Calculated properties

- BaSrTi2O6 (BST 50/50) in Pmm2, +0.75% uniaxial strain along [100]: DFT (PBEsol) calculated min. direct gap 2.118 eV; vs lab value: BaSrTi2O6 (alloy, Pm-3m): smallest direct gap 3.96 eV (film, optical transmittance)
- hexagonal zinc telluride in P6_3mc, -1.5% biaxial strain in the (0001) plane: PBE+D3(BJ) strain energy per atom 5.261 meV atom⁻¹, half-trace of the in-plane stress tensor (compression negative) -1.648 GPa
- MoAsF in R3m, +0.75% uniaxial strain along [1-100]: r2SCAN meta-GGA (remark: doubtful) reciprocal of the direction-averaged inverse hole effective mass 1.546 mₑ
- SrZrO3 (strontium zirconium trioxide) in R3m, on the lattice of SrTiO3: DFT (PBE) mean nearest-neighbour (NN) spacing 2.088 Å, mean bond length between the Zr site and its 6 nearest neighbours 1.981 Å
- ordered Ta0.5Nb0.5N in P3m1: rSCAN density of electronic states g(E) within roughly 0.2 eV on either side of the Fermi level 0.231 states/eV per atom, average Fermi velocity 3.366 10⁵ m/s
- CuZn4As3 in P-6m2: DFT (PBE) formation energy from the elements 0.1 eV atom⁻¹
- WMo2S6, sheet, +2.4% biaxial strain in its plane: HSE06@PBE calculated bandgap energy 1.9 eV
- Cr6RuIrN2 in P4/mmm: MACE-MPA-0 (machine-learned potential) incompressibility 244 GPa
- ordered Sc0.75Ga0.25N in C2/m, on the lattice of Sc3InN4: DFT (PBEsol) mean nearest-neighbour (NN) spacing 2.241 Å, mean bond length between the Ga site and its 6 nearest neighbours 2.245 Å
- anatase hafnium(IV) oxide in I4_1/amd: r2SCAN meta-GGA (remark: doubtful: it includes the strain energy of another functional's geometry) formation energy from the elements -3.9 eV atom⁻¹; vs lab value: HfO2 (monoclinic, P21/c): formation enthalpy -1144.7 kJ/mol (298 K)
- Hf3Zr2Se10 in P-3m1, +1% biaxial strain in the (0001) plane: MACE-MPA-0+D3(BJ) (machine-learned potential) lowest optical phonon frequency at Γ (imaginary shown as negative) 12.20 1/cm
- K2BrCl in P4/mmm: DFT (PBEsol) calculated bandgap energy 4.3 eV
- SnSi7C8 in P3m1: DFT (PBEsol) calculated bandgap energy 0.8 eV
- InScSi2O7 in C2: SevenNet-l3i5 (machine-learned potential) volume 12 Å³ per atom
- La2YLuO6 in Pm: DFT (PBEsol) volume 14 Å³ per atom
- ordered Hf0.5Zr0.5S2 in I-4m2, at 5 GPa: DFT (PBEsol) volume 21 Å³ per atom
- Ca2CoMoO6 in I4/m: PBE+U formation energy from the elements -2.5 eV atom⁻¹
- AuPO2 in R-3m: DFT (PBEsol) formation energy from the elements -0.3 eV atom⁻¹
- Y2FeC4 in Ibam: DFT (PBE) volume 13 Å³ per atom
- GaInNAs in R3m: rVV10 unit cell dimension a 3.166 Å, cell length c 26.66 Å, density 5.888 g/cm³, mean nearest-neighbour (NN) spacing 2.183 Å, distance from gallium to the closest atom in its first coordination shell 1.947 Å, distance from gallium to the furthest atom in its first coordination sphere 1.947 Å
- IrCoSi2 in P2_1, +2.4% uniaxial strain along [001]: PET-OMAD-S (machine-learned potential) strain energy per atom 2.771 meV atom⁻¹, longitudinal stress in uniaxial tension (+) or compression (−) 2.926 GPa
- BiVS4 in P-6m2, +0.8% uniaxial strain along [11-20]: PBE+D3(BJ) volume 20 Å³ per atom
- Nb3ReS4Se4 in P3m1: PBE+D3(BJ) density 6.458 g/cm³, mean nearest-neighbour (NN) spacing 2.486 Å, unit cell dimension a 3.343 Å, cell length c 24.15 Å, mean bond length between the Nb site and its 6 nearest neighbours 2.525 Å
- Sn4Ge4Te9S3 in P1, -1.5% uniaxial strain along [100]: rVV10 (remark: doubtful: the gap is so narrow that the bands may be inverted) reciprocal of the direction-averaged inverse hole effective mass 0.670 mₑ